Simulation summary

wurtzite MgTe [P6_3mc, #186] by vdW-DF3-opt2 → volume per atom 33.8 Å³/atom; vs measured: volume = 32.42 Å³/atom (diffraction)